SmPd2Al3 (P6/mmm): calculated and measured properties

Lattice constant c
- calculated, LAK: 4.282 Å
- calculated, SCAN: 4.144 Å
- calculated, GGA-PBE: 4.231 Å
- calculated, revPBE+D3: 4.178 Å
- calculated, optB86b-vdW: 4.219 Å
- calculated, PBE0: 4.19 Å
- calculated, r²SCAN: 4.213 Å
- calculated, DFT-LDA: 4.15 Å
- calculated, GGA-PBEsol: 4.187 Å
- calculated, MS2: 4.206 Å
- calculated, rev-vdW-DF2: 4.219 Å
- calculated, HSE: 4.189 Å
- calculated, revTPSS: 4.214 Å
- calculated, HSE06+D3: 4.142 Å
- expt.: 4.2 Å (diffraction)

Volume
- calculated, HSE: 17.82 Å³/atom
- calculated, rVV10: 18.32 Å³/atom
- calculated, BEEF-vdW: 18.26 Å³/atom
- calculated, GGA-PBE: 18.11 Å³/atom
- calculated, GGA-PBEsol: 17.51 Å³/atom
- calculated, r2SCAN+rVV10: 17.64 Å³/atom
- calculated, B3LYP: 18.37 Å³/atom
- calculated, r2SCAN+D3: 17.51 Å³/atom
- calculated, BLYP: 18.83 Å³/atom
- calculated, AM05: 17.5 Å³/atom
- calculated, r²SCAN: 17.79 Å³/atom
- calculated, PBE0: 17.81 Å³/atom
- calculated, DFT-LDA: 17.04 Å³/atom
- calculated, HSE06+D3: 16.99 Å³/atom
- expt.: 17.76 Å³/atom (diffraction)

Lattice constant a
- calculated, r²SCAN: 5.403 Å
- calculated, OFR2: 5.374 Å
- calculated, rev-vdW-DF2: 5.409 Å
- calculated, r2SCAN0: 5.414 Å
- calculated, GGA-PBEsol: 5.383 Å
- calculated, rVV10: 5.45 Å
- calculated, optB88-vdW: 5.433 Å
- calculated, PBE0: 5.427 Å
- calculated, GGA-PBE: 5.446 Å
- calculated, vdW-DF-cx: 5.388 Å
- calculated, RPBE: 5.49 Å
- calculated, MS2: 5.381 Å
- calculated, HSE: 5.428 Å
- calculated, DFT-LDA: 5.334 Å
- expt.: 5.413 Å (diffraction)